Calculated properties

In experiments on Al0.8In0.2N (alloy, P63mc), the band gap is 4.24 eV (film, along c, 300 K, spectroscopic ellipsometry). When InAl4N5 (Imm2) (under biaxial strain of -3% in the (001) plane) is calculated with M05-2X, the calculated direct band gap is 6.684 eV. When ZnHfO3 (R-3) is calculated with GGA-PBEsol, the calculated direct band gap is 4.150 eV. When GaNbO4 (C2/m) (under biaxial strain of +4.5% in the (010) plane) is calculated with DD-r2SCANH+SOC, the calculated direct band gap is 6.627 eV. When Na2LiP (P63/mmc) is calculated with HSE06, the calculated direct band gap is 1.531 eV. When RbScO2 (P63/mmc) (at 1.5 GPa) is calculated with r2SCAN+D3(BJ)-ATM, the calculated direct band gap is 4.465 eV. We ran PBE0 on MgCN2 (R-3m) (+0.75% shear strain between [11-20] and [1-100]) and found that its calculated direct band gap is 6.604 eV, its strain energy per atom is 0.101 meV atom⁻¹ and its τ is 0.396 GPa. Measurements on SrTe (Fm-3m) find a smallest direct gap of 3.6 eV (optical spectroscopy). When CsCl-type SrTe (Pm-3m) is calculated with HSE06, the calculated direct band gap is 1.077 eV. When GaAlB2N4 (R3m) (under biaxial strain of -1% in the (0001) plane) is calculated with HSE06, the calculated direct band gap is 4.980 eV. We ran r²SCAN on CsRbCd2P2 (P4mm) (under biaxial strain of -0.8% in the (001) plane) and found that its calculated direct band gap is 0.958 eV. We ran GGA-PBEsol on ZnCdSn2P3As (P1) (under biaxial strain of +2% in the (001) plane) and found that its calculated direct band gap is 0.185 eV. We ran HSE06 on CaLaZnNbO6 (P1) and found that its calculated direct band gap is 5.097 eV. We ran GW (G0W0@r2SCAN) on CoAsO4 (C2/m) (under 4 GPa) and found that its calculated direct band gap is 3.203 eV.